[PBEsol] vacancy-ordered double perovskite Cs2PtCl6 in Fm-3m, +1.5% biaxial strain in the (001) plane, other dimensions held: average distance from each atom to its closest neighbor = 2.616 angstrom, shortest Cl–neighbor distance in the first coordination shell = 2.323 angstrom, maximum distance from Cl to its first-shell neighbors = 2.323 angstrom
[LDA] trigonal InLuN2 in P3m1 (remark: without LO-TO splitting): ω_max(Γ) = 555 1/cm
[PET-MAD-S 1.6 (machine-learned potential)] titanium nitride, [111] axis strained uniaxially by +1.5% (remark: without LO-TO splitting): ω_max(Γ) = 526 1/cm
[LDA] tetragonal PZT 50/50 in I4mm (remark: doubtful: it includes the strain energy of another functional's geometry): heat of formation = -2.7 eV per atom
[PBE] tetragonal SnHf2SiO8 in I-4m2, biaxially strained by +3% in the (001) plane, cell otherwise fixed: E(ε) − E(0) = 24.93 meV atom⁻¹, mean in-plane stress σ∥ (positive = tensile) = 10.38 GPa
[PBE] rhombohedral Zn2CdMgO4 in R3m, +1.5% isotropic strain within the (0001) plane: calculated E_gap = 0.5 eV
[PBEsol] rhombohedral gallium phosphide in R-3m, biaxially strained by +2% in the (11-20) plane, cell otherwise fixed (remark: doubtful): static dielectric constant = 15; vs measured: unstrained GaP (zincblende, F-43m): static permittivity = 11.1 (300 K)
[r2SCAN+D3(BJ)] hexagonal GaInSe2 in P-6m2, -0.8% isotropic strain within the (0001) plane: cell volume per atom = 27 Å^3/atom
[PET-OMat-S (machine-learned potential)] rhombohedral CoMn3Si4 in R3: elastic stiffness c44 = 125.2 GPa
[PBE+U] Eu4OI6 in P63mc: heat of formation = -2.2 eV per atom
[PBE+D3(BJ)] hexagonal Al2SeS in P-6m2, P-6m2-ordered, unlike-pair fraction 0%: calculated E_gap = 1.2 eV
[AM05] YScGaN3 in P3m1, on the lattice of YScInN3: calculated direct band gap = 1.783 eV
[LDA] FePd in R-3m, -3% biaxial strain in the (10-10) plane: net magnetic moment μ = 1.6 μB per atom; vs measured: unstrained FePd (alloy, Fm-3m): saturation moment per atom = 1.685 μB (magnetic induction)
[PET-MAD-S 1.6 (machine-learned potential)] Be2NiCdAl2 in Pm, at 12 GPa: cell volume per atom = 13 Å^3/atom
[HSE06@PBE] orthorhombic thallium cadmium triiodide in Cmcm: calculated E_gap = 2.8 eV
[PBE+rVV10L] NiAs-type MoN in P63/mmc, +0.5% biaxial strain in the (0001) plane: D(E) averaged from about 0.2 eV below to about 0.2 eV above EF = 0.484 states/eV per atom, avg. Fermi velocity vF = 6.856 10⁵ m/s, E(ε) − E(0) = 0.923 meV atom⁻¹, mean in-plane stress σ∥ (positive = tensile) = 3.296 GPa